DFT results

| Compound | Symmetry | System | Functional | V/N [Å³/atom] | lab value |
|---|---|---|---|---|---|
| hexagonal NaPbSb | No. 186 | - | r2SCAN meta-GGA | 32.5 | - |
| tetragonal RuIr8 | No. 139 | [100] axis strained uniaxially by +3% | DFT (PBEsol) | 14.2 | - |
| rhombohedral ZnVO3 | No. 148 | - | PET-OMat-S (machine-learned potential) | 10.6 | - |
| triclinic Sn4SiCGe4 | No. 1 | 1 GPa | DFT (PBEsol) | 23.4 | - |
| monoclinic Cu4Zr2Te5S | No. 8 | biaxial ε∥ = +1.5%, (001) plane | DFT (PBEsol) | 23.7 | - |
| tetragonal Ru2VO6 | No. 136 | - | HISS | 9.9 | - |
| monoclinic Ag3Au3In2 | No. 5 | biaxial ε∥ = +1%, (001) plane | MACE-MPA-0 (machine-learned potential) | 19.1 | - |
| Fe2P-type palladium silicide | - | biaxial ε∥ = -1%, (11-20) plane | PET-OMAD-S (machine-learned potential) | 13.8 | unstrained Pd2Si (P-62m): volume = 13.94 Å³/atom (diffraction) |
| orthorhombic Ag7Ga | No. 69 | - | DFT (PBEsol) | 16.5 | - |
| monoclinic HfSe3 (hafnium triselenide) | No. 11 | [100] axis strained uniaxially by +1% | r²SCAN+D3(BJ) | 23.6 | - |
| trigonal Nb4Se3S5 | No. 156 | - | rVV10 | 21.0 | - |
| rhombohedral LaNi4Sb2 | No. 166 | - | r2SCAN meta-GGA | 17.6 | - |
| HgSnSeTe | P3m1 | - | r²SCAN+rVV10 | 32.5 | - |
| trigonal Y3P2Bi | No. 164 | - | r2SCAN meta-GGA | 25.5 | - |
| trigonal MgHg7S4Se4 | No. 156 | biaxial ε∥ = -1.2%, (11-20) plane | r2SCAN meta-GGA | 27.2 | - |
| orthorhombic Sb2TeO6 | No. 41 | - | DFT (PBEsol) | 13.5 | - |